Simulation summary

At the HSE06 level, rhombohedral Au5Sn intermetallic (R32, #155) (under uniaxial strain of -0.75% in the [0001] direction) shows a calculated E_gap of 0.00 eV. Experimentally, unstrained Au5Sn (R32) has a band gap of 0 eV (a metal, no gap).
According to HSE06, HfIr2Si2 (I4/mmm) (on the lattice of HfNi2Si2) (remark: without LO-TO splitting) has a highest optical phonon frequency at Γ of 727 cm⁻¹.
At the HSE06 level, MgVO3 (Cmcm) (-1% uniaxial strain along [001]) shows an atomic volume of 13.7 Å3/atom. In experiments on unstrained MgVO3 (Cmmm), the volume is 13.88 Å³/atom (diffraction).
According to HSE06, hexagonal Cu3Ag intermetallic (P-6m2, #187) has a heat of formation of 0.10 eV/atom.